How well do first-principles methods describe Ba3Ga2Ge4O14 (P321)?

### Volume
| source | value | notes |
|---|---|---|
| r2SCAN | 14 Å³/atom | calculated |
| expt. | 14.34 Å³/atom | diffraction |